We ran MACE-MPA-0 (machine-learned potential) on ZrV2Te4 in Cm, #8 (remark: without LO-TO splitting) and found that its maximum zone-center phonon frequency (no LO-TO splitting) is 202 cm-1.

When ordered Sn0.5Ge0.5Se0.5Te0.5 in R3m, #160 (+3% axial strain along [0001] at fixed cross-section) is calculated with rSCAN, the calculated min. direct gap is 0.541 eV.

We ran DFT-r2SCAN on MgCdZnHgTe4 in Pmm2 and found that its lowest Γ-point phonon frequency excluding acoustic modes (imaginary reported as negative) is 22.97 cm-1.

We ran DFT-r2SCAN on KNaLiNiO2 in I-4m2, #119 and found that its ΔE_f is -1.2 eV per atom.

We ran MACE-MPA-0 (machine-learned potential) on Fe2Te3 in R-3, #148 and found that its ΔE_f is -0.1 eV per atom.

When Sn3GeO8 in Immm (-2.4% biaxial strain in the (001) plane) is calculated with B3PW91, the onset of the high-absorption region (α ≥ 10/μm) is 5.743 eV, the R(589 nm) is 9.105 %, the n(589 nm) is 1.864, the k at 589 nm is 0.000, the n(193 nm) is 2.083 and the k at 193 nm is 0.232.

We ran DFT-HSE06 on PbCu3S2Se2 in Fmm2, #42 and found that its volume is 22 Å3/atom.

When 15R-SiC (ε_[1-100] = +1.6%, uniaxial) is calculated with mBJ, the electron effective mass m* is 0.38 m_0. Experiment gives unstrained SiC (15R, R3m) an electron mass of 1 m_e.

We ran GLLB-SC on ordered Mg0.5Cd0.25Zn0.25Te in Cm, #8 (ε_[001] = -1.5%, uniaxial) and found that its hole effective mass m_h* harmonically averaged over directions is 0.412 m_0.

We ran DFT-PBEsol on MnPdNiGa in I-4m2, #119 (biaxial ε_∥ = +2%, (001) plane) and found that its orbital magnetic moment of the most magnetic element is 0.025 μ_B, its energy relative to the unstrained structure is 5.132 meV per atom and its average in-plane stress (tensile positive) is 2.669 GPa.

We ran BEEF-vdW on InGa3AsSb3 in Amm2 and found that its calculated VBM–CBM gap is 0.0 eV.

When FeCu2 in Fmmm (+1.5% biaxial strain in the (001) plane) is calculated with MACE-MPA-0 (machine-learned potential) (remark: not the ground state), the volume is 12 Å3/atom.

We ran DFT-PBEsol on Sr2NaO2I in R-3m, #166 and found that its density is 3.977 g/cc, its mean nearest-neighbour (NN) spacing is 2.458 Å, its lattice constant a is 3.954 Å, its unit-cell edge length c is 33.04 Å and its mean Na-site bond distance (CN = 2) is 2.166 Å.

We ran r2SCAN+D3(BJ) on V3TeSe5 in Cm (remark: doubtful: a missing or small moment may come from starting with too little spin, or none) and found that its density is 6.140 g/cc, its mean nearest-neighbour (NN) spacing is 2.435 Å, its lattice constant a is 13.48 Å, its lattice parameter b is 3.362 Å, its unit-cell edge length c is 8.576 Å and its avg. 1NN shell distance (V site) is 2.496 Å.

We ran DFT-PBEsol on LaMnPtGe2 in I-4m2, #119 and found that its DOS near E_F (about ±0.4 eV) is 0.647 states/eV per atom and its maximum local spin moment is 3.273 μ_B.

We ran HLE17 on CuAgCdSiSe2Te2 in Aem2, #39 and found that its electron effective mass m* is 0.14 m_0.

We ran DFT (LDA) on Ta4TiCrFe2 in P4/mmm, #123 (remark: doubtful) and found that its MAE per atom (> 0 for easy axis) is -0.017 meV per atom and its uniaxial magnetocrystalline anisotropy constant K_u (positive for easy axis) is -0.185 MJ/m³.

When Pd2Ga3 in P63/mmc, #194 is calculated with PET-OMat-S (machine-learned potential), the second-order elastic constant C11 is 84.83 GPa, the second-order elastic constant C12 is 88.61 GPa, the second-order elastic constant C13 is 70.67 GPa, the second-order elastic constant C33 is 142.7 GPa and the second-order elastic constant C44 is 52.02 GPa.

When IrSbTe in P213 (-1% biaxial strain in the (111) plane) is calculated with DFT-HSE06, the volume is 22 Å3/atom.

We ran HSE06+D3 on C2H12N12O4 in C2/c, #15 (3 GPa) and found that its lattice constant a is 19.96 Å, its lattice parameter b is 4.064 Å, its unit-cell edge length c is 14.55 Å, its density is 1.795 g/cc, its mean nearest-neighbour (NN) spacing is 1.130 Å and its minimum first-shell coordination distance d_min of O is 0.987 Å. As measured, C2H12N12O4 (C2/c) has a = 20.62, b = 4.31, c = 15.051 Å (173 K, X-ray diffraction, on the paper's own axes).

We ran HSE06+BSE on Ca2CdO3 in C2/m, #12 and found that its RI at 589 nm (incl. excitons) is 2.090.

When Ca2TeF2 in P-3m1, #164 (biaxial ε_∥ = -1.5%, (11-20) plane) is calculated with DFT-PBEsol (remark: doubtful), the hole effective mass m_h* harmonically averaged over directions is 0.575 m_0.

When CdGa7 in Fm-3m, #225 is calculated with GAM, the ΔE_f is -0.2 eV per atom.

We ran DFT-r2SCAN on Co2NiPd in P4/nmm and found that its ΔE_f is 0.0 eV per atom.